DFT results

Formula & Symmetry & experiment & Functional & ΔH_f [eV per atom] \\
\hline
Fe1 La1 O6 Sn1 Sr1 & Pc & - & HSE06 & -2.48 \\
Ta2 Ti1 & P4₂/mnm & - & r2SCAN & 0.04 \\
Ag2 Ga2 Se3 Te1 & C2 & - & r2SCAN & -0.48 \\
Ni2 Te1 & P3̄m1 & - & r²SCAN+rVV10 & -0.12 \\
C8 Rb1 & Fddd & formation enthalpy -11.6 kcal/mol (298 K) & r2SCAN & -0.06 \\
Be1 N2 Zr4 & Cmcm & - & r2SCAN & -1.24 \\
Ag2HgGeTeSe3 & Cm & - & r²SCAN+rVV10 & -0.18 \\
KCrUO6(NO3) & P21/c & - & r2SCAN & -1.96 \\
Bi4Te5Se & C2/m & - & r²SCAN+rVV10 & -0.20 \\
B2 Nb3 & P4/mbm & - & r²SCAN+rVV10 & -0.73 \\
Au5 Ba1 Ga3 & Cmcm & - & r2SCAN & -0.45 \\
monoclinic Dy₂O₃ & C2/m & Dy2O3 (Ia-3): formation enthalpy -1863.1 kJ/mol (298 K) & r2SCAN & -3.88 \\
Ho1 O4 P1 & I4₁/amd & formation enthalpy -1972 kJ/mol (powder, 298.15 K, oxide-melt solution calorimetry) & HSE06 & -3.20 \\
Ga1 La3 Ni1 & C2/m & - & r2SCAN & -0.38 \\
spinel ZnSc₂S₄ & - & - & r²SCAN+rVV10 & -1.86 \\
Ba8 Bi8 In8 O48 Pd1 Sr7 & P1 & - & B3LYP & -1.91 \\